Computed values

With PBEsol+DMFT, we obtain for nickel metasilicate in R-3 (-2.25% uniaxial strain along [0001], other dimensions held) a largest lasting moment of a d shell in the paramagnet of 1.877 μB and a largest instantaneous moment of a d shell of 1.909 μB.

Calculations on rock-salt CaSe in Fm-3m (+1.5% uniaxial strain along [111]) with HSE yield a computed smallest direct gap of 4.021 eV. In the lab, unstrained CaSe (Fm-3m) shows a smallest direct gap of 4.9 eV.

Calculations on CaIrSn in P4/nmm (at 3 GPa) with GGA-PBEsol (remark: without LO-TO splitting) yield a highest zone-center phonon frequency of 220 cm⁻¹.

With r²SCAN, we obtain for ZrLuBa₂O₆ in C2/m a formation energy of -3.31 eV per atom.

With r²SCAN, we obtain for 2H-CuScO₂ (-3% uniaxial strain along [1-100]) (remark: without LO-TO splitting) a highest zone-center phonon frequency of 748 cm⁻¹.

With GGA-PBEsol, we obtain for Pb3Se4 in Pbam a lattice constant a of 7.808 Å, a lattice constant b of 11.62 Å, a lattice constant c of 4.328 Å, a density of 7.928 g/cm³ and a mean distance to the nearest neighbour of 2.887 Å.

Calculations on SrCaAuAs in F-43m with GGA-PBEsol yield a mean electron effective mass of 0.12 electron masses.

Calculations on GaBP₂ in P3m1 (+1.5% biaxial strain in the (0001) plane) with GGA-PBEsol (remark: without LO-TO splitting) yield a highest zone-center phonon frequency of 728 cm⁻¹.

With r2SCAN+D3(BJ), we obtain for 1T-niobium(IV) telluride a volume of 26.8 Å³ per atom. When NbTe2 (C2/m) is measured, the volume is 26.20 Å³/atom (diffraction).

With HSE, we obtain for GaB2P3 in P3m1 (-0.8% biaxial strain in the (0001) plane) a volume of 14.0 Å³ per atom.

With r²SCAN, we obtain for CdSiN₂ in I-42d a static dielectric constant of 11.0.

With HSE, we obtain for Ge₅C in P2₁ (+1.5% uniaxial strain along [010]) a density of states within about 0.4 eV of the Fermi level of 0.115 states/eV per atom and a uniaxial stress, positive in tension of 1.031 GPa.

Calculations on Ba₄SiGeS₄Se₄ in Pm (+1.5% uniaxial strain along [010]) with r²SCAN yield an energy relative to the unstrained cell of 1.040 meV/atom and a uniaxial stress, positive in tension of 0.731 GPa.

Calculations on NbRb₂SeCl₅ in I4mm with GGA-PBEsol yield an elastic constant C13 of 9.54 GPa, an elastic constant C33 of 17.76 GPa, an elastic constant C44 of 7.59 GPa, a Poisson's ratio (Hill average) of 0.283, a longitudinal speed of sound in a polycrystal of 2.542 km/s and a transverse speed of sound in a polycrystal of 1.397 km/s.

With r²SCAN, we obtain for plumbic oxide in Pnma a lattice constant a of 8.087 Å, a lattice constant b of 3.512 Å, a lattice constant c of 5.633 Å, a density of 9.932 g/cm³, a mean distance to the nearest neighbour of 2.211 Å and a mean distance from Pb to its 7 nearest neighbours of 2.250 Å. In experiments on PbO2 (β, P42/mnm), the density is 9.375 g/cm³ (single crystal).

With PET-MAD-S 1.6 (machine-learned potential), we obtain for Au₃Ru in Cmmm a shear modulus (Hill average) of 46.56 GPa, a Young's modulus (Hill average) of 128.1 GPa, a Poisson's ratio (Hill average) of 0.375, a longitudinal speed of sound in a polycrystal of 3.660 km/s, a transverse speed of sound in a polycrystal of 1.636 km/s and an elastic Debye temperature of 215.8 K.

Calculations on AgLaN in P4/nmm with optPBE-vdW yield a lowest optical phonon at the zone centre (negative if imaginary) of 72.25 cm⁻¹.

With GGA-PBEsol, we obtain for Ag₂SbTe in P-6m2 a resistivity times mean free path, ρλ (in the basal plane) of 11.64 10⁻¹⁶ Ω m², a resistivity times mean free path, ρλ (along c) of 9.329 10⁻¹⁶ Ω m², a Poisson's ratio (Hill average) of 0.395, a longitudinal speed of sound in a polycrystal of 3.550 km/s, a transverse speed of sound in a polycrystal of 1.479 km/s and an elastic Debye temperature of 173.9 K.

With GGA-PBEsol, we obtain for PdCuBiO in P4/nmm a formation energy of -0.27 eV per atom.

With GGA-PBEsol, we obtain for LiNa₃Cs₂F₆ in C2 a computed band gap of 5.91 eV.

Calculations on ThCr2Si2-type Ru₂BaAs₂ with SevenNet-l3i5 (machine-learned potential) yield a formation energy of -0.71 eV per atom.

Calculations on Ag₂BaSb₄ in Fddd with HSE (remark: doubtful: it relaxed to a cell whose proportions differ from the given one's by over 8%) yield a density of states within about 0.4 eV of the Fermi level of 0.074 states/eV per atom.

Calculations on Mn₃V₆Ti₂Hf in Immm with r²SCAN yield a longest distance from Ti to its first shell of neighbours of 2.998 Å.

Calculations on Sc₂AsTe in P6₃/mmc with r²SCAN yield a lowest optical phonon at the zone centre (negative if imaginary) of 81.26 cm⁻¹.